Calculated properties

Q: What does MACE-MPA-0 (machine-learned potential) give for tetragonal Na2CuN (space group P4/mmm)?
A: The volume is 21.6 Å³ per atom.

Task: estimate the DFT (PBEsol) result for Ba4Ru4AsP3F4 (space group I4mm).
Answer: volume 19.4 Å³ per atom

Q: What does DFT (PBEsol) give for monoclinic PtPd8As2 (space group C2/m)?
A: The volume is 14.9 Å³ per atom.

Task: estimate the PET-OMat-S (machine-learned potential) result for monoclinic IrRu3Pt2Ni2Si8 (space group Cm).
Answer: volume 13.3 Å³ per atom

Q: What does DFT (r2SCAN) give for Hf10Ga6N (space group P-31m)?
A: The volume is 18.2 Å³ per atom.

Q: What does rigid-ion Morse (force field) give for monoclinic Sr5CaO6 (space group C2/m)?
A: The volume is 16.4 Å³ per atom.

Task: estimate the DFT (PBEsol) result for Ti6CON (space group P42nm).
Answer: volume 12.2 Å³ per atom

Q: What does r2SCAN+rVV10 give for tetragonal SrCoRuGe2 (space group I-4m2)?
A: The volume is 18.1 Å³ per atom.

Task: estimate the MACE-MPA-0 (machine-learned potential) result for rhombohedral Cd6S5O (space group R3).
Answer: volume 24.4 Å³ per atom

Task: estimate the DFT (PBEsol) result for tetragonal YFe2Ge2 (space group I4/mmm).
Answer: volume 15.5 Å³ per atom

Task: estimate the PET-OMat-S (machine-learned potential) result for orthorhombic Zr2Ru3NiSi2Ge (space group Amm2).
Answer: volume 15.3 Å³ per atom

Task: estimate the SevenNet-l3i5 (machine-learned potential) result for tetragonal Sc3Pd2 (space group P4/mmm).
Answer: volume 19.3 Å³ per atom

Q: What does DFT (PBEsol) give for orthorhombic Cs2AgPbBr3Cl3 (space group Fmm2)?
A: The volume is 32.1 Å³ per atom.

Q: What does SOGGA give for tetragonal Ba2UMnS2O4 (space group I4/mmm)?
A: The volume is 18.3 Å³ per atom.

Q: What does BEEF-vdW give for Hg2SnGeAsP3 (space group P1)?
A: The volume is 26.0 Å³ per atom.

Task: estimate the hybrid DFT (HSE06) result for cubic ordered Sc3Mg0.5Zn0.5O (space group Fm-3m).
Answer: volume 17.2 Å³ per atom

Task: estimate the DFT (LDA) result for zircon-type LuVO4 (space group I41/amd).
Answer: volume 12.2 Å³ per atom
Experiment gives it a volume of 12.80 Å³/atom (298 K, diffraction).

Task: estimate the r2SCAN+rVV10 result for tetragonal silver zinc phosphate (AgZnPO4) (space group I-4).
Answer: volume 14.0 Å³ per atom
In experiments on AgZnPO4 (P21/c), the volume is 14.08 Å³/atom (296 K, diffraction).

Q: What does MACE-MPA-0 (machine-learned potential) give for monoclinic ScNbFeGe2 (space group C2/m)?
A: The volume is 16.3 Å³ per atom.

Task: estimate the PET-OMat-S (machine-learned potential) result for MnCo5Ga2 (space group I4/mmm).
Answer: volume 11.7 Å³ per atom

Q: What does SevenNet-0 (machine-learned potential) give for bcc hafnium metal?
A: The volume is 22.2 Å³ per atom.
As measured, Hf (P63/mmc) has a volume of 22.35 Å³/atom (diffraction).

Q: What does r2SCAN+D3(BJ) give for monoclinic arsenious sulfide (As2S3) (space group C2/m)?
A: The volume is 21.6 Å³ per atom.
Measurements on As2S3 (P21/c) find a volume of 23.38 Å³/atom (diffraction).

Q: What does SevenNet-l3i5 (machine-learned potential) give for triclinic Mn10FeOs (space group P1)?
A: The volume is 11.3 Å³ per atom.

Task: estimate the DFT (r2SCAN) result for monoclinic Na3LiPtO4 (space group Cm).
Answer: volume 12.6 Å³ per atom

Task: estimate the r2SCAN+rVV10 result for orthorhombic Cu3NiO4 (space group Fmmm).
Answer: volume 10.4 Å³ per atom

Q: What does DFT (PBEsol) give for Ti3NbCo4Cu2 (space group Amm2)?
A: The volume is 13.0 Å³ per atom.

Q: What does PET-OMat-S (machine-learned potential) give for gamma′-NbCo3?
A: The volume is 12.1 Å³ per atom.

Q: What does EAM (force field) give for Fe2Co3Pt3Ni4 (space group P-1)?
A: The volume is 11.7 Å³ per atom.

Task: estimate the SevenNet-l3i5 (machine-learned potential) result for tetragonal Rh8Cu (space group I4/mmm).
Answer: volume 14.0 Å³ per atom

Task: estimate the DFT (PBEsol) result for SrCa3Au8Al4 (space group Imm2).
Answer: volume 20.9 Å³ per atom

Q: What does hybrid DFT (HSE06) give for orthorhombic ordered Co2VSi1.5Ge0.5 (space group Amm2) (remark: doubtful: the cells may be in different spin or electronic states, so their differences needn't come from the stated change)?
A: The volume is 12.9 Å³ per atom.

Task: estimate the DFT (r2SCAN) result for cubic CrPd3 (space group Pm-3m).
Answer: volume 14.7 Å³ per atom